First-principles data

* Pt₂Ge₃Se₅ [R-3m, #166]: hybrid DFT (HSE06) mean atomic volume 20 Å³ per atom
* chalcopyrite GaLiSe₂: PET-MAD-S 1.6+D3(BJ) (machine-learned potential) mean atomic volume 23 Å³ per atom; vs experiment: GaLiSe2 (Pna21): volume 22.98 Å³/atom (diffraction)
* Cs2AgAuS2 [Pmma]: PET-MAD-S 1.6 (machine-learned potential) mean atomic volume 29 Å³ per atom
* V₂NbTaPbO₁₁ [R3m, #160], +2% biaxial strain in the (0001) plane: PET-MAD-S 1.6 (machine-learned potential) mean atomic volume 16 Å³ per atom
* Pd₃CrAs₂ [Ibam, #72]: PET-OMat-S (machine-learned potential) mean atomic volume 16 Å³ per atom
* Al₃Co [P6₃/mmc, #194]: DFT (LDA) mean atomic volume 13 Å³ per atom
* BaSnZrTiO6 [P4mm]: AM05 mean atomic volume 14 Å³ per atom
* CuSr₄O₅ [I4/m, #87]: DFT (r2SCAN) mean atomic volume 16 Å³ per atom
* Cd2SnSTeSe [Cmcm]: PET-OMat-S (machine-learned potential) mean atomic volume 26 Å³ per atom
* Ba4Mg4AlGa3 [I4mm], +0.75% uniaxial strain along [110]: PET-OMat-S (machine-learned potential) mean atomic volume 32 Å³ per atom
* NiMgC₂O₆ [R-3, #148]: MACE-MPA-0 (machine-learned potential) mean atomic volume 9 Å³ per atom
* CuLiNaF₆ [P312, #149]: DFT-PBEsol mean atomic volume 12 Å³ per atom